{"formula": "AgSn", "sg": "P6_3/mmc", "xc": "DFT (r2SCAN)", "formation energy [eV/atom]": 0.1}
{"formula": "NbW2Mo3", "sg": "C2/m", "xc": "PET-MAD-S 1.6 (machine-learned potential)", "lowest optical phonon at the zone centre (negative if imaginary) [cm⁻¹]": 137.3}
{"formula": "BeY3PS4", "sg": "P-43m", "xc": "DFT (PBE)", "lowest optical phonon at the zone centre (negative if imaginary) [cm⁻¹]": 85.27, "mean electronic relative permittivity": 7.737}
{"formula": "ordered Hf0.5Ti0.5Se2", "sg": "P2_1/m", "case": "P21/m order with 50% unlike pairs", "xc": "DFT (PBE)", "formation energy [eV/atom]": -1.1}
{"formula": "FeNbSe4", "sg": "P-6m2", "xc": "DFT (r2SCAN)", "density of states within about 0.2 eV of the Fermi level [states/eV per atom]": 0.503, "spin polarisation near the Fermi level [%]": -21.76, "largest spin moment on one atom [μB]": 2.419}
{"formula": "wurtzite zinc oxide", "case": "-0.8% uniaxial strain along [1-100]", "xc": "MACE-MPA-0 (machine-learned potential)", "volume [Å³/atom]": 12, "expt.": "unstrained ZnO (P63mc): volume 11.90 Å³/atom (293 K, diffraction)"}
{"formula": "galena (lead sulfide)", "xc": "GW (G0W0@PBE)", "calculated smallest direct gap [eV]": 0.711, "expt.": "smallest direct gap 0.41 eV (rocksalt, 300 K)"}
{"formula": "YTaAg2Cu8", "sg": "R3m", "case": "+1% biaxial strain in the (0001) plane", "xc": "DFT (PBE)", "volume [Å³/atom]": 15}
{"formula": "H4CoO2BrCl", "sg": "Cm", "case": "spins ferromagnetic", "xc": "AM05", "net magnetic moment [μB/atom]": 0.3}
{"formula": "HfPtS4", "sg": "P2/m", "case": "-0.75% biaxial strain in the (100) plane", "xc": "SevenNet-0+D3(BJ) (machine-learned potential)", "remark": "without LO-TO splitting", "highest zone-center phonon frequency [cm-1]": 342}
{"formula": "La2FeO4", "sg": "Cmce", "xc": "PBE+U", "calculated gap between filled and empty bands at the mesh's k-points, which can be wider than the band gap (0 if under 0.1 eV) [eV]": 2.51}
{"formula": "zinc-blende CdTe", "sg": "F-43m", "case": "+2.4% uniaxial strain along [001]", "xc": "PBE+D3(BJ)", "remark": "without LO-TO splitting", "highest zone-center phonon frequency [cm-1]": 142, "expt.": "unstrained CdTe (F-43m): highest zone-centre phonon 141 cm⁻¹ (Raman scattering)"}
{"formula": "RuFe3Pb4", "sg": "R3", "xc": "DFT (LDA)", "density [g/cm³]": 12.88, "mean distance to the nearest neighbour [Å]": 2.604, "lattice constant a [Å]": 7.649, "lattice constant c [Å]": 8.375, "mean distance from the Pb site to its 13 nearest neighbours [Å]": 3.023}
{"formula": "HfSnS2Se2", "sg": "Pm", "case": "+0.8% biaxial strain in the (100) plane", "xc": "PBE+D3(BJ)", "energy relative to the unstrained cell [meV/atom]": 1.145, "mean in-plane stress, positive in tension [GPa]": 0.981}
{"formula": "FeCoPd", "sg": "Imm2", "xc": "EAM (force field)", "bulk modulus [GPa]": 172}
{"formula": "ordered ScIn0.5Ga0.5O3", "sg": "P-6m2", "xc": "GW (G0W0@PBE)", "calculated band gap [eV]": 3.5}